DFT results

Task: estimate the revTPSS result for Ca2N [R-3m].
Answer: ΔH$_f$ -0.80 eV atom⁻¹

Q: What does PBE0 give for tetragonal FeSe?
A: The θ$_{Debye}$ is 152 K.
Measurements on it find a Debye temperature of 200 K (roughly, from the speeds of sound, on a single crystal).

Q: What does PBE0 give for γ-CuI?
A: The calculated energy gap is 3.27 eV.
Experimentally, it has a band gap of 3.0 eV (approximate).

Q: What does DD-RSH-CAM give for tetragonal CsAuI3 perovskite [I4/mmm] (on the r2SCAN+rVV10 structure) (remark: without spin–orbit coupling, which may invert its bands)?
A: The calculated energy gap is 0.85 eV.
Experiment gives it a band gap of 1.31 eV (mixed-valence double perovskite, direct).